Ba2Y(CO3)2F3 (Pbcn): theory against experiment

Volume. Calculations give 13.89 Å³/atom with DFT (r2SCAN). In the lab it is 13.87 Å³/atom (diffraction).